Computed values

compound & symmetry & system & experiment & functional & remark & result \\
\hline
Nb-W-Mo compound Nb2W2Mo & No. 139 & +4.5% biaxial strain in the (001) plane & - & LDA (VWN) & - & computed band gap 0.00 eV \\
Cs2Ba2Cl3Br3 & Pmm2 & - & - & PET-MAD-S 1.6+D3(BJ) (machine-learned potential) & - & energy of formation -2.55 eV per atom \\
hafnium tin sulfide (HfSn3S8) & No. 10 & -0.5% biaxial strain in the (001) plane & - & PET-OMAD-S+D3(BJ) (machine-learned potential) & - & energy relative to the unstrained cell 0.434 meV/atom; mean in-plane stress, positive in tension -0.671 GPa \\
titanium vanadium tungsten silicide (Ti2VWSi8) & No. 21 & - & - & r²SCAN & - & energy of formation -0.43 eV per atom \\
AlN & F-43m & -2% biaxial strain in the (111) plane & AlN (F-43m): smallest direct gap = 5.93 eV (film, spectroscopic ellipsometry) & r²SCAN & - & computed smallest direct gap 5.044 eV \\
barium lead titanium oxide (BaPb2Ti3O9) & No. 65 & - & - & PBE & doubtful: it includes the strain energy of another functional's geometry & energy of formation -2.51 eV per atom \\
lanthanum scandium indium oxide (LaScIn2O6) & No. 164 & - & - & WC & - & mean electron mass 0.35 electron masses \\
indium gallium phosphide (In2GaP3) & No. 156 & on the lattice of In2GaAs3 & - & PET-OMat-S (machine-learned potential) & - & bulk modulus 33 GPa \\
rocksalt SnSe & No. 225 & - & SnSe (Pnma): longitudinal speed of sound = 2730 m/s (ultrasonic pulse echo), transverse speed of sound = 1250 m/s (ultrasonic pulse echo), Debye temperature = 142 K (single crystal, 300 K, from elastic constants, from sound velocities along b, ultrasonic pulse-echo) & PBE & - & longitudinal speed of sound in a polycrystal 3.855 km/s; transverse speed of sound in a polycrystal 2.226 km/s; elastic Debye temperature 242.8 K \\
β-Sn3N4 & P63/m & -0.75% uniaxial strain along [0001] & - & r²SCAN & - & volume 16.6 Å³ per atom \\
chromium germanide (Cr3Ge) & No. 223 & - & band gap = 0 eV (A15, a metal, no gap) & SCAN & - & computed band gap 0.00 eV \\
palladium platinum nickel silicide (PdPtNi6Si8) & No. 6 & - & - & PBEsol & - & density of states within about 0.4 eV of the Fermi level 0.274 states/eV per atom \\